DFT results

4H-zinc monosulfide, relaxed from P63mc polymorph 2 | HSE06@PBE | computed Eg (direct): 3.184 eV [experiment: band gap 3.85 eV (4H)]
stishovite (SiO2) in P42/mnm | LAK | computed Eg (direct): 6.927 eV [experiment: optical gap 8.75 eV (single crystal, 290 K, optical absorption threshold)]
Ge3Si3N8 in R3, #146, ε_biax = -1.6% in the (10-10) plane | PBEsol | computed Eg (direct): 3.251 eV
SrGaGeH in P3m1, #156 | r2SCAN | computed Eg (direct): 0.958 eV
CdZn4S3Se2 in R3m, #160 | r²SCAN+D4 | computed Eg (direct): 1.816 eV
zinc-blende gallium mononitride in F-43m, #216 | RPBE | computed Eg (direct): 1.980 eV [experiment: band gap 3.23 eV (cubic, 300 K)]
Mg2GeO4 in Fd-3m, +1% biaxial strain in the (110) plane | HSE06@PBE | computed Eg (direct): 4.953 eV [experiment: Mg2GeO4 (spinel, Fd-3m): optical gap 5.1 eV (film, spectroscopic ellipsometry)]
Bi2InGaO6 in P-6m2 | PBE | computed Eg (direct): 1.925 eV
SnGe3Si2N8 in Imm2, #44 | SCAN | computed Eg (direct): 2.580 eV
strontium zirconium tin oxide Sr2ZrSnO6 in I4/m, #87 | PBEsol | computed Eg (direct): 3.812 eV
rutile titanium(IV) oxide, ε_biax = -0.5% in the (001) plane | LDA | computed Eg (direct): 1.807 eV [experiment: unstrained TiO2 (rutile, P42/mnm): smallest direct gap 3.2 eV]
WMoTe4 in Cm | HSE06@PBE | computed Eg (direct): 1.388 eV